Simulation summary

Q: What does DFT-r2SCAN give for intermetallic Ni6PtCu5 (Immm, #71)?
A: The nickel 3d density of states at the Fermi energy per eV per nickel atom is 1.17, the platinum 5d density of states at the Fermi energy per eV per platinum atom is 0.60 and the copper 3d density of states at the Fermi energy per eV per copper atom is 0.23.

Task: estimate the DFT-r2SCAN result for intermetallic Sc3NiPt2Sn3 (P-62m, #189).
Answer: Fermi-level density of states 0.23 per eV per atom

Q: What does DFT-r2SCAN give for CaTa2Ir2 (I4/mmm)?
A: The Fermi-level density of states is 0.54 per eV per atom.

Q: What does r2SCAN+U give for BaLaCoO4 (P212121)?
A: The volume per atom is 15.1 Å3/atom.

Task: estimate the r2SCAN+rVV10 result for BiAg2SbTe4 (I-4m2, #119).
Answer: Fermi-level density of states 0.22 per eV per atom

Q: What does r2SCAN+rVV10 give for Sr3Sc2ZrAs6 (strontium scandium zirconium arsenide) (C2/m, #12)?
A: The electron occupation of the 3d subshell per scandium atom is 1.7, the electron occupation of the 4d subshell per zirconium atom is 2.7, the electron occupation of the 4s subshell per arsenic atom is 1.7, the EF-referenced center of mass of the occupied As 4s partial DOS is -9.68 eV, the electron occupation of the 4p subshell per arsenic atom is 4.3 and the EF-referenced center of mass of the occupied As 4p partial DOS is -1.56 eV.

Q: What does DFT-r2SCAN give for thulium oxysulfide (P-3m1, #164)?
A: The electron occupation of the 5d subshell per thulium atom is 1.4, the band center ε_5d − E_VBM of occupied Tm states is -3.23 eV, the electron occupation of the 2p subshell per oxygen atom is 4.9, the band center ε_2p − E_VBM of occupied O states is -2.92 eV, the electron occupation of the 3p subshell per sulfur atom is 4.8 and the band center ε_3p − E_VBM of occupied S states is -1.68 eV.

Q: What does r2SCAN+rVV10 shifted to the HSE06 gap give for C8H18Cl2Cu2S2 (P2_1/c, #14)?
A: The refractive index in the long-wavelength limit is 1.80, the ε∞ is 3.24, the n at 589 nm is 1.83, the long-wavelength birefringence is 0.018, the Δn at 589 nm is 0.020 and the Abbe number is 37.

Q: What does r2SCAN+rVV10 give for C2H6Br2S (P2_1/c, #14)?
A: The shear modulus G is 5.2 GPa, the elastic modulus is 13.5 GPa, the Poisson ratio is 0.30, the theoretical density is 2.47 g cm⁻³, the bulk modulus −V(∂P/∂V) is 11.1 GPa and the elastic anisotropy index Aᵁ is 1.4.

Task: estimate the r2SCAN shifted to the HSE06 gap result for CsBe2ScF8 (R-3).
Answer: RI at 589 nm (polarization ⊥ c) 1.40 and refractive index along the c axis at 589 nm 1.41

Task: estimate the r2SCAN+rVV10 result for BaAs2 (barium arsenide) (P2_1/c, #14).
Answer: volume per atom 29.9 Å3/atom
When BaAs2 (Pc) is measured, the volume is 28.99 Å³/atom (diffraction).

Q: What does DFT-r2SCAN give for Cr2SbS2 (P21/m)?
A: The theoretical bandgap energy is 0.00 eV.

Q: What does DFT-r2SCAN give for VNiRuGa (F-43m)?
A: The reflectivity at 450 nm is 56 %, the reflectivity at 550 nm is 52 %, the reflectivity at 633 nm is 52 % and the reflectivity at 650 nm is 52 %.

Task: estimate the DFT-r2SCAN result for LiTlNbF6 (P-31c).
Answer: electron effective mass in the ab plane 29 m_e and effective electron mass in the c direction 28 m_e

Task: estimate the r2SCAN+U result for Co3B7O13I (R3c, #161).
Answer: average on-site plus induced spin moment μs per Co 3 μB

Task: estimate the DFT-r2SCAN result for Ag2Sc2HfS6 (silver scandium hafnium sulfide) (P-31m, #162).
Answer: formation enthalpy -1.53 eV atom⁻¹

Q: What does r2SCAN+U give for Rb2PuCl5 (rubidium plutonium chloride) (Pnma, #62)?
A: The theoretical bandgap energy is 1.87 eV.

Task: estimate the DFT-r2SCAN result for PbAlOsO6 (lead aluminum osmium oxide) (P312, #149).
Answer: E_hull 33 meV/atom, cohesive energy (E_coh) 5.22 eV atom⁻¹, theoretical density 7.52 g cm⁻³ and formation energy with SOC -1.675 eV atom⁻¹

Q: What does r2SCAN shifted to the HSE06 gap give for Ga3O3N (Pm)?
A: The theoretical excess of the optical onset over the energy gap is 0.62 eV, the direct-transition absorption onset at α = 10 × 10⁴ cm⁻¹ is 4.71 eV, the direct optical absorption coefficient α at λ = 589 nm is 0.00 per μm and the limiting efficiency of a 0.5-micrometre-thick solar cell based on the direct absorption spectrum is 3.0 %.

Q: What does r2SCAN+rVV10 give for Al2TeSeCl2 (Cm)?
A: The average Bader volume of Al is 6.2 Å^3, the average Bader volume of Te is 45.9 Å^3, the average Bader volume of Se is 40.9 Å^3 and the average Bader volume of Cl is 36.1 Å^3.

Task: estimate the DFT-r2SCAN result for rubidium hexafluoroarsenate(V) (R-3, #148).
Answer: avg. Bader charge (Rb) 0.95 e, avg. Bader charge (As) 3.27 e and avg. Bader charge (F) -0.70 e

Task: estimate the DFT-r2SCAN result for intermetallic Y3CoAl3 (C2/m, #12).
Answer: shear modulus G 37.9 GPa, elastic modulus 95.9 GPa, Poisson ratio 0.27, theoretical density 4.34 g cm⁻³, bulk modulus −V(∂P/∂V) 67.3 GPa and elastic anisotropy index Aᵁ 1.6

Task: estimate the DFT-r2SCAN result for intermetallic Mg3AgZn (Cmcm, #63).
Answer: silver 4d density of states at the Fermi energy per eV per silver atom 0.027 and zinc 3d density of states at the Fermi energy per eV per zinc atom 0.004

Q: What does r2SCAN+rVV10 give for Na2TlIn3I6 (sodium thallium indium iodide) (C2/m, #12)?
A: The average Bader volume of Na is 10.5 Å^3, the average Bader volume of Tl is 33.0 Å^3, the average Bader volume of In is 32.5 Å^3 and the average Bader volume of I is 51.9 Å^3.

Task: estimate the DFT-r2SCAN result for Ca4HfTa3N8 (calcium hafnium tantalum nitride) (R-3m, #166).
Answer: absorption cross section per unit volume of a small sphere in water from 400 to 700 nm 11 μm²/μm³ and absorption cross section per unit volume of a small sphere in water from 700 to 1350 nm 26 μm²/μm³

Task: estimate the DFT-r2SCAN result for NbRh3Zn2 (P4/mmm).
Answer: formation enthalpy -0.51 eV atom⁻¹

Task: estimate the r2SCAN+U result for Cs3CrF7 (cesium chromium fluoride) (Pbam, #55).
Answer: bulk/shear modulus ratio 2.83, P-wave velocity VP 2.94 km/s, transverse speed of sound 1.44 km/s, Debye velocity 1.62 km/s, ΘD 178 K and minimum lattice thermal conductivity 0.44 W m⁻¹ K⁻¹

Q: What does DFT-r2SCAN give for Gd2Re3B6 (gadolinium rhenium boride) (C2/c, #15)?
A: The size of the spin moment per gadolinium atom with spin-orbit interaction included is 6.95 μB and the net spin magnetic moment including spin–orbit interaction is 13.83 μB per formula unit.

Q: What does DFT-r2SCAN give for Pt4SnSb3 (Pmm2)?
A: The electronic density of states N(EF) with SO coupling is 0.38 per eV per atom.

Q: What does DFT-r2SCAN give for CrRhPt2 (P4/mmm)?
A: The net magnetization is 0.59 μB/atom.

Task: estimate the DFT-r2SCAN result for Yb2Ni12As7 (ytterbium nickel arsenide) (P-6, #174).
Answer: electronic density of states N(EF) with SO coupling 0.91 per eV per atom

Q: What does r2SCAN+rVV10 give for CsInThCl6 (P-31c)?
A: The avg. Bader charge (Cs) is 0.89 e, the avg. Bader charge (In) is 0.83 e, the avg. Bader charge (Th) is 2.62 e and the avg. Bader charge (Cl) is -0.72 e.